Computed values

AgCu₂Ni in No. 216 | DFT (LDA) | volume 12.2 Å³/atom
MgGeO₂ in No. 12 | DFT (LDA) (remark: doubtful: the k-points may have missed a band edge, or a crossing of bands) | mean electron effective mass 0.57 m_e
CsCl-type CaTl in No. 221, under +1.12% shear between [001] and [110] | PBE+D3(BJ) | density of states within about 0.2 eV of the Fermi level 0.483 states/eV per atom | mean Fermi velocity 9.308 10⁵ m/s | energy relative to the unstrained cell 0.384 meV/atom | shear stress 0.382 GPa
Zn2SeTe in R3m | DFT (PBEsol) (remark: without LO-TO splitting) | highest zone-center phonon frequency 212 cm-1
MoTa2VO8 in Cm, +0.5% biaxial strain in the (001) plane | HSEsol | net magnetic moment 0.25 μB/atom
K3Bi in P63/mmc | PET-OMat-S (machine-learned potential) | volume 46.9 Å³/atom; vs measured: volume 45.17 Å³/atom (diffraction)
NaLiAg₂In₄S₈ in No. 5, +4.5% equibiaxial strain in (001) | DFT (PBEsol) | mean electron effective mass 0.16 m_e
Mg₅ZnO₆ in No. 12, +2% equibiaxial strain in (001) | SevenNet-0 (machine-learned potential) | volume 10.0 Å³/atom
WVS₂Te₂, two-dimensional (2D) nanosheet | DFT (PBE) | mean distance to the nearest neighbour 2.489 Å | height between the outermost atoms 3.291 Å | lattice constant a 3.390 Å | lattice constant b 5.904 Å | mean distance from the V site to its 6 nearest neighbours 2.543 Å
ZnTe (zinc telluride), biaxially strained by -1.5% in the (001) plane, cell otherwise fixed | DFT (PBE) | energy relative to the unstrained cell 5.560 meV/atom | mean in-plane stress, positive in tension -1.526 GPa
NaSb in No. 194, NiAs-type input structure | r²SCAN+D4 (remark: doubtful) | mean Fermi velocity 3.386 10⁵ m/s
Mg₂ZnO₃ in No. 164, +2% equibiaxial strain in (0001) | revTPSS | volume 9.8 Å³/atom
AgScBi₂O₇ in No. 119, P = 2.5 GPa | DFT (PBE) | calculated band gap 0.00 eV
MgCdTe₂ in No. 160, biaxially strained by +1.5% in the (0001) plane, cell otherwise fixed | DFT (PBE) | hole mass (harmonic mean over directions) 0.256 m_e
GaYSb2 in P3m1 | DFT (PBE) | density 4.610 g/cm³ | mean distance to the nearest neighbour 2.787 Å | lattice constant a 4.574 Å | lattice constant c 7.994 Å | mean distance from the Sb site to its 4 nearest neighbours 2.875 Å
MgZn4S5 in R3m, +1.5% biaxial strain in the (0001) plane | DFT (r2SCAN) | lowest optical phonon at the zone centre (negative if imaginary) 45.88 cm⁻¹
CuAu-I ordered InGaAs₂ in No. 115 | mBJ | calculated band gap 0.86 eV; vs measured: Ga0.5In0.5As (alloy, F-43m): band gap 0.81 eV
Sr₂HfPbO₆ in No. 225 | MACE-MPA-0 (machine-learned potential) | shear modulus (Hill average) 74.54 GPa | Young's modulus (Hill average) 190.6 GPa | elastic constant C11 271.3 GPa | elastic constant C12 79.66 GPa | elastic constant C44 62.97 GPa | Poisson's ratio (Hill average) 0.279
Sc₅BN₆ in No. 156 | DFT (LDA) | calculated band gap 1.59 eV
Ga₄TeSe₂S in No. 160 | r²SCAN+D4 | mean electron effective mass 0.15 m_e
EuPrPt₈C₂ in No. 191 | PBE+U (remark: 4f levels left out) | calculated gap between filled and empty bands at the mesh's k-points, which can be wider than the band gap (0 if under 0.1 eV) 0.00 eV
Sr₂NbTiO₆ in No. 123, P = 3 GPa | PET-OMAD-S (machine-learned potential) | volume 12.2 Å³/atom
Mn2PI in Cm | PBE+U | largest spin moment on one atom 4.187 μB
Co₃Te₄ in No. 227, +3% equibiaxial strain in (001) | DFT (PBEsol) | net magnetic moment 0.00 μB/atom